{"compound": "K2Te", "space_group": "Fm-3m", "method": "GLLB-SC", "theoretical E_gap [eV]": 5.34}
{"compound": "Na2O", "space_group": "Fm-3m", "system": "at 10 GPa", "method": "GGA-PBEsol", "theoretical E_gap [eV]": 2.54}
{"compound": "GaAl2NP2", "space_group": "P3m1", "method": "PET-OMat-S+D3(BJ) (machine-learned potential)", "atomic volume [Å³ per atom]": 16.8}
{"compound": "TaWNb2", "space_group": "F-43m", "method": "r²SCAN", "atomic volume [Å³ per atom]": 17.4}
{"compound": "Cu3Au-type HfIr3", "system": "+2.4% biaxial strain in the (001) plane", "experiment": "unstrained HfIr3 (Pm-3m): volume = 15.13 Å³/atom (diffraction)", "method": "PET-OMAD-S (machine-learned potential)", "atomic volume [Å³ per atom]": 15.4}
{"compound": "LuRu", "space_group": "Pm-3m", "method": "LDA", "DOS near E_F (about ±0.2 eV) [states/eV per atom]": 1.030, "average Fermi velocity [10⁵ m/s]": 4.925}
{"compound": "B2 KI", "experiment": "KI (rocksalt, Fm-3m): band gap = 6.2 eV", "method": "GW (G0W0 from PBE)", "theoretical E_gap [eV]": 5.14}
{"compound": "TaNbMo", "space_group": "P3m1", "method": "GGA-PBE", "remark": "doubtful", "average Fermi velocity [10⁵ m/s]": 4.932}
{"compound": "Mo", "space_group": "Im-3m", "system": "+4.5% shear strain between [001] and [110]", "experiment": "unstrained Mo (bcc, Im-3m): electron–phonon coupling constant = 0.41 (by McMillan's formula, from McMillan equation with mu* = 0.13)", "method": "r²SCAN", "electron-phonon coupling parameter": 0.426, "300 K electron mean free path [nm]": 13.04}
{"compound": "Al2AsSb", "space_group": "P-4m2", "system": "+1.5% biaxial strain in the (001) plane", "method": "GGA-PBEsol", "lattice constant a [Å]": 4.247, "c [Å]": 5.827, "crystal density [g/cc]": 3.960, "mean nearest-neighbour (NN) spacing [Å]": 2.546, "minimum first-shell coordination distance d_min of As [Å]": 2.514, "first-shell As bond distance (max.) [Å]": 2.514}
{"compound": "zinc-blende CdTe", "space_group": "F-43m", "experiment": "a = 6.477 Å (cubic), density = 5.85 g/cm³ (cubic)", "method": "GGA-PBEsol", "lattice constant a [Å]": 6.492, "crystal density [g/cc]": 5.826, "mean nearest-neighbour (NN) spacing [Å]": 2.811, "minimum first-shell coordination distance d_min of Te [Å]": 2.811, "first-shell Te bond distance (max.) [Å]": 2.811}
{"compound": "SiO2", "space_group": "Cc", "experiment": "SiO2 (amorphous, fused silica): band gap = 9.0 eV (298 K)", "method": "revTPSS", "theoretical E_gap [eV]": 6.08}